Calculated properties

With r2SCAN meta-GGA, we obtain for hexagonal WC in P-6m2 (+2.4% shear strain between [1-100] and [11-20]) an average nearest-neighbor distance ⟨dNN⟩ of 2.191 Å, a min. W–1NN distance of 2.191 Å and a distance from W to its farthest first-shell neighbor of 2.209 Å.
With GW (G0W0 from LDA), we obtain for wurtzite AlN in P63mc (+1.2% shear strain between [0001] and [1-100]) a computed lowest direct band-gap energy E_dir of 5.686 eV. In experiments on unstrained AlN (wurtzite, P63mc), the band gap is 6.2 eV (300 K, direct).
Calculations on La3Si2 in P4/mbm with r2SCAN meta-GGA yield a volume of 28.2 Å³ per atom.
With HSE06 hybrid DFT, we obtain for ScGe2SbTe5 in P3m1 (-3% biaxial strain in the (0001) plane) a computed band gap of 0.46 eV.
With vdW-DF-cx, we obtain for CoNiSi4 in R-3m (+2% biaxial strain in the (0001) plane) a density of states N(E) averaged over approximately EF ± 0.2 eV of 0.213 states/eV per atom, an energy relative to the unstrained structure of 10.50 meV atom⁻¹ and a mean in-plane stress σ∥ (positive = tensile) of 6.111 GPa.
With vdW-DF-cx, we obtain for Pb4C3Ge in P3m1 a ΔEf of 1.30 eV atom⁻¹.
With TPSS, we obtain for LaIr3Si2 in P6/mmm (at 2.5 GPa) a density of states N(E) averaged over approximately EF ± 0.2 eV of 0.240 states/eV per atom.
Calculations on ordered Cd0.2Zn0.8Te in I-4m2 with AM05 yield a computed band gap of 0.90 eV.
Calculations on LiNbSO in Pmm2 with DFT (PBE) (remark: without LO-TO splitting) yield a top zone-centre optical mode of 446 cm-1.
With PW91, we obtain for RbAuSe in Cmcm (+1.6% biaxial strain in the (100) plane) a volume of 34.6 Å³ per atom. In experiments on unstrained RbAuSe (Cmcm), the volume is 31.76 Å³/atom (diffraction).
With DFT (PBEsol), we obtain for CuCo2O4 in R3m (+3% uniaxial strain along [0001], other dimensions held) a magnetic moment per atom of 0.15 μB per atom.
With GFN1-xTB (tight binding), we obtain for PdNi3Si4 in Pm (-0.5% uniaxial strain along [100]) (remark: doubtful: it relaxed to a cell whose proportions differ from the given one's by over 8%) a volume of 14.4 Å³ per atom.
With DFT (PBE), we obtain for Sn2FeNbO6 in P4/mmm (remark: doubtful) a ΔEf of -1.75 eV atom⁻¹.
With PET-OMat-S (machine-learned potential), we obtain for Ti3Co3Ge2Si in P-62m a lowest zone-centre optic mode frequency (negative when imaginary) of 41.30 cm-1.
With DFT (PBEsol), we obtain for Zn2SSe in P3m1 a volume of 20.8 Å³ per atom.
Calculations on Ga2Al2AsSb3 in R3m with DFT-LDA yield an electron band mass of 0.09 m0.
Calculations on Sn3SiGe5C9 in P31m (+2% biaxial strain in the (0001) plane, other dimensions held) with DFT (PBEsol) yield an electron band mass of 0.33 m0.
Calculations on ordered Y3Sc0.5Al0.5N4 in P2/m with LAK (remark: doubtful) yield an electron band mass of 0.26 m0.
With EAM (force field), we obtain for L12 TiAl3 a Voigt–Reuss–Hill shear modulus of 57.99 GPa, a Young's modulus (Voigt–Reuss–Hill average) of 150.4 GPa, a relative energy E_rel (reference: I4/mmm structure) of -14.23 meV atom⁻¹, a Poisson's ratio νH in the Hill approximation of 0.297, a speed of sound (longitudinal, polycrystalline) of 7.894 km s⁻¹ and a vt (polycrystal) of 4.244 km s⁻¹. Experimentally, TiAl3 (tI8, I4/mmm) has a shear modulus of 93 GPa (polycrystal, average of single-crystal constants) and a Young's modulus of 215.7 GPa (polycrystal, average of single-crystal constants). Experimentally, TiAl3 (I4/mmm) has a Poisson's ratio of 0.196 (ultrasonic pulse echo).
Calculations on HfNi2 in I4/mmm with PET-OMat-S (machine-learned potential) yield a volume of 14.1 Å³ per atom. As measured, HfNi2 (Fd-3m) has a volume of 13.72 Å³/atom (diffraction).
With SCAN, we obtain for a 2D sheet of TiPt2S2Se4 (-1% uniaxial strain along a shortest lattice vector) a direction-averaged hole mass mh (harmonic mean) of 0.326 m0.
Calculations on NaLaSn2O6 in Fm-3m (at 7.5 GPa) with SevenNet-0+D3(BJ) (machine-learned potential) yield a volume of 12.7 Å³ per atom.
Calculations on Li3Ag2 in P4/mmm with DFT (PBEsol) yield a lattice parameter a of 3.159 Å, a lattice parameter c of 15.72 Å, a ρ of 5.009 g/cm^3 and an average nearest-neighbor distance ⟨dNN⟩ of 2.709 Å.
With r2SCAN meta-GGA, we obtain for ordered Cs0.5Rb0.5H in P4/mmm a direction-averaged hole mass mh (harmonic mean) of 0.521 m0, a Voigt–Reuss–Hill shear modulus of 10.26 GPa, a Young's modulus (Voigt–Reuss–Hill average) of 24.96 GPa, a c11 of 48.05 GPa and a c12 of -2.18 GPa.